r²SCAN+rVV10 run on Ba2RuIrGe2 (P-4m2) finished: electric field gradient Vzz at Ge = -0.99 ×10²¹ V/m², EFG asymmetry parameter η at the Ge site = 1
r²SCAN with spin–orbit coupling run on Ca4GeN4 (P21/c) finished: largest principal value of the undoped σ/τ tensor at 900 K = 0.00015 ×10¹⁸ per Ω m s, undoped electrical conductivity normalised by relaxation time τ (second principal axis, 900 K) = 0.00012 ×10¹⁸ per Ω m s, undoped electrical conductivity normalised by relaxation time τ (third principal axis, 900 K) = 0.00010 ×10¹⁸ per Ω m s
DFT (r2SCAN) run on Ta2AuC (P63/mmc) finished: Au NQCC (absolute value) = 563 MHz, highest-frequency Au NQR line = 281 MHz, electric field gradient Vzz at C = 0.04 ×10²¹ V/m²
r²SCAN+rVV10 run on SrZrO3(001) (Pnma)/ScAlN2(010) (Pmc21) [wurtzite (10-10)] finished: interfacial dipole = 0.56 eV
DFT (r2SCAN) run on K2HoNpO6 (Fm-3m) (remark: 4f levels left out) finished: formation energy per atom including spin-orbit coupling = -2.929 eV per atom
hybrid DFT (HSE06) run on α-quartz silica (P3221), complex formed by a C substitutional on O and an Al substitutional on Si finished: net spin magnetic moment ms at defect charge -2 = 1 μ_B
r²SCAN+rVV10 run on Rh0.062Sn0.938S (Pnma), random substitutional alloy (remark: The cell didn't keep the structure that is given, since its layers have bonded to each other (one Rh-S contact between them has closed from 3.23 to 2.38 Å), so its values are those of a distorted form) finished: ⟨Sn–S⟩ bond length = 2.63 Å, ⟨Rh–S⟩ bond length = 2.46 Å
r²SCAN with HSE06's shift run on Sb35Te65 glass (remark: a learned potential made the glass; this method failed a lab check: Tauc gap, between like materials) finished: calculated E_Tauc = 0.652 eV
r²SCAN with spin–orbit coupling run on La2ScVO6 (P21/c) finished: magnetic anisotropy constant K = 0.0021 MJ/m³, magnetocrystalline energy = 0.0017 meV per magnetic atom
DFT (r2SCAN) run on NiPd3 (Cmcm) finished: electric field gradient Vzz at Ni = 3.51 ×10²¹ V/m², EFG asymmetry parameter η at the Ni site = 0.44, Ni NQCC (absolute value) = 13.7 MHz, highest-frequency Ni NQR line = 7.09 MHz
HSE06 with spin–orbit coupling run on lanthanum oxynitrate (Pcca), hole carriers finished: maximum PF/τ at room temperature = 22 ×10¹⁰ W/(m K² s), maximum PF/τ at 600 K = 27 ×10¹⁰ W/(m K² s), maximum PF/τ at 900 K = 27 ×10¹⁰ W/(m K² s)
r²SCAN with HSE06 band edges run on AgZnAsO4 (I-4), Mn substitutional on Zn, μi fixed by the host's decomposition phases finished: formation energy with the Fermi level at midgap = 0.95 eV
r²SCAN with spin–orbit coupling run on NbFeNiRh (Pmmm) finished: Ni orbital magnetic moment (spin quantization axis along c) = 0.007 μ_B, Rh orbital magnetic moment (spin quantization axis along c) = 0.012 μ_B
r²SCAN with spin–orbit coupling run on ZnMn2F6 (Pnnm) finished: magnetocrystalline energy = 0.0046 meV per magnetic atom
r²SCAN+rVV10 and r²SCAN run on SrLaAuSeS2 (Cmcm) finished: effective mass of the hole polaron = 1.9 m₀
B3LYP run on gamma-CuTi-type TiAg finished: ΔEf = -0.06 eV per atom [lab value: formation enthalpy = -3.199 kJ/mol (powder, direct synthesis calorimetry)]
r²SCAN with HSE06 band edges run on wolframite-type gallium tantalate (P2/c), W substitutional on Ta finished: transition level ε(0/+1) measured from the VBM = 3.97 eV, transition level ε(0/+1) measured down from the CBM = 1.17 eV, transition level ε(-1/0) measured from the VBM = 4.43 eV, transition level ε(-1/0) measured down from the CBM = 0.72 eV, transition level ε(-2/-1) measured from the VBM = 4.65 eV, transition level ε(-2/-1) measured down from the CBM = 0.49 eV
DFT (r2SCAN) run on V6AlSb (Pm-3) finished: elastic tensor component C44 = 38.0 GPa
r²SCAN with spin–orbit coupling run on SnVF4 (Cmmm) finished: magnetic anisotropy constant K = 0.049 MJ/m³, magnetocrystalline energy = 0.029 meV per magnetic atom
DFT (r2SCAN) run on Sr2NiPdN (P4/mmm) finished: E_above_hull = 51 meV per atom
r²SCAN+rVV10 run on Fd-3m C(111) on P-3m1 CaCd2As2(0001) finished: interfacial dipole = 2.08 eV
hybrid DFT (HSE06) run on CuZnGaSe3 (Cm), Cu antisite on the Zn site finished: transition level ε(-1/0) measured from the VBM = 0.04 eV, transition level ε(-1/0) measured down from the CBM = 1.15 eV
r²SCAN+rVV10 run on NaAuNpSe3 (Cmcm), Au-197 Moessbauer spectrometry finished: Mössbauer quadrupole splitting of gold = -1.12 mm/s, electric field gradient Vzz at Au = -10.3 ×10²¹ V/m², EFG asymmetry parameter η at the Au site = 0.33
r²SCAN with spin–orbit coupling run on CaIrIn4 (Pmma), electron transport (remark: The undoped crystal's own electrons and holes change the coefficient by 10 μV/K or more up to 10²¹ per cm³ at 300 K, up to 10²¹ at 600 K and up to 10²¹ at 900 K, and the second set's often at heavier doping and lower temperature too. Those values, of which some even have their sign reversed, hang on the overlap, and on giving electrons and holes the same relaxation time. HSE06 gives these bands no gap) finished: Seebeck coefficient at room temperature and a carrier concentration of 1e+18 cm⁻³ = 1 uV/K, Seebeck coefficient at room temperature and a carrier concentration of 1e+19 cm⁻³ = 1 uV/K, Seebeck coefficient at room temperature and a carrier concentration of 1e+21 cm⁻³ = 4 uV/K